First-principles data

CaGe (#63)
functional: DFT (PBEsol)
volumetric mass density: 3.897 g/cm3
average nearest-neighbour interatomic distance: 2.823 Å
unit-cell edge length a: 4.492 Å
b-axis lattice constant: 10.74 Å
unit-cell parameter c: 3.980 Å
mean Ge-site bond distance (CN = 2): 2.573 Å
observed: a = 4.57, b = 10.832, c = 3.998 Å (single crystal, 200 K, single-crystal X-ray diffraction, on the paper's own axes)

Zr2TiC3 (P-3m1)
functional: DFT (PBEsol)
E$_f$: -0.9 eV/atom

GaAl$_2$N$_3$ (#164)
functional: PET-MAD-S 1.6 (machine-learned potential)
κ$_l$,avg (300 K): 15.99 W/m·K
basal-plane (⊥ c) lattice thermal conductivity at T = 300 K: 16.38 W/m·K
lattice thermal conductivity parallel to c (300 K): 15.20 W/m·K
average lattice thermal conductivity of the isotopically pure crystal at 300 K: 16.07 W/m·K

Pd (#225)
functional: DFT (PBEsol)
aggregate compressional wave velocity V$_P$: 4.741 km s⁻¹
polycrystalline transverse sound velocity: 2.053 km s⁻¹
elastic Debye temperature θ$_D$: 283.0 K
observed: longitudinal speed of sound = 4.68 km/s (polycrystal), transverse speed of sound = 1.9 km/s (fcc), Debye temperature = 275 K (fcc, calorimetric, approximate)